With BEEF-vdW, we obtain for ordered In₀.₈Al₀.₂P₀.₄Sb₀.₆ (space group R3m, no. 160) (remark: without LO-TO splitting) an ω_max(Γ) of 405 1/cm.

In the lab, Co3YB2 (P6/mmm) at ambient pressure shows a volume of 11.18 Å³/atom (diffraction). Calculations on Co₃YB₂ (space group P6/mmm, no. 191) (at 15 GPa) with PET-OMat-S (machine-learned potential) yield a V/N of 10.2 A^3/atom.